DFT results

compound	symmetry	method	equilibrium volume V_0 within the random phase approximation (RPA) [Å3/atom]	expt.
rock-salt CTh	-	the RPA on the volume (on r²SCAN's orbitals)	19.33	-
monoclinic ClH2O2Y	P21/m, No. 11	the RPA on the volume (on r²SCAN's orbitals)	11.73	-
orthorhombic Au2Pd	Immm, No. 71	the RPA on the volume (on r²SCAN's orbitals)	16.34	-
tetragonal Li2Se	I4/mmm, No. 139	the RPA on the volume (on r²SCAN's orbitals)	17.36	Li2Se (Fm-3m): volume 18.05 Å³/atom (diffraction)
orthorhombic BiCs5H2	Cmmm, No. 65	the RPA on the volume (on r²SCAN's orbitals)	41.76	-
(H3O)LiSO4	Pna21	the RPA on the volume (on r²SCAN's orbitals)	9.81	-
tetragonal AlO4P	P-4n2, No. 118	the RPA on the volume (on r²SCAN's orbitals)	16.37	AlO4P (P3221): volume 12.88 Å³/atom (298 K, diffraction)
monoclinic HfO4W	P21/c, No. 14	the RPA on the volume (on r²SCAN's orbitals)	11.78	-
CsH	Pm-3m	the RPA on the volume (on r²SCAN's orbitals)	26.87	CsH (Fm-3m): volume 32.40 Å³/atom (diffraction)
rhombohedral O2Si	R-3, No. 148	the RPA on the volume (on r²SCAN's orbitals)	17.56	O2Si (P3221): volume 12.56 Å³/atom (298 K, diffraction)
Cs4CuGaTe4	I222	the RPA on the volume (on r²SCAN's orbitals)	41.62	-
Fr5InTe4	P-42m	the RPA on the volume (on r²SCAN's orbitals)	57.81	-
AgAlI4	I-4	the RPA on the volume (on r²SCAN's orbitals)	38.41	-
CsAgI2	C2/c	the RPA on the volume (on r²SCAN's orbitals)	42.27	-
hexagonal Ca7Ni13	P-6m2, No. 187	the RPA on the volume (on r²SCAN's orbitals)	16.32	-
VCoB4	P6/mmm	the RPA on the volume (on r²SCAN's orbitals)	7.63	-
monoclinic MgN3Re	C2/c, No. 15	the RPA on the volume (on r²SCAN's orbitals)	13.27	-
trigonal AlO2Pt3	P-3m1, No. 164	the RPA on the volume (on r²SCAN's orbitals)	12.14	-
triclinic MgSO3·5H2O	P1, No. 1	the RPA on the volume (on r²SCAN's orbitals)	8.37	-
tetragonal Ba2F2Te	I4/mmm, No. 139	the RPA on the volume (on r²SCAN's orbitals)	26.56	-
tetragonal Al4La	I4/mmm, No. 139	the RPA on the volume (on r²SCAN's orbitals)	21.21	-
B20 NiSi	-	the RPA on the volume (on r²SCAN's orbitals)	11.41	NiSi (Pnma): volume 12.15 Å³/atom (diffraction)
tetragonal AgBI4	P-42c, No. 112	the RPA on the volume (on r²SCAN's orbitals)	36.33	-
PaFe2	Fd-3m	the RPA on the volume (on r²SCAN's orbitals)	15.31	-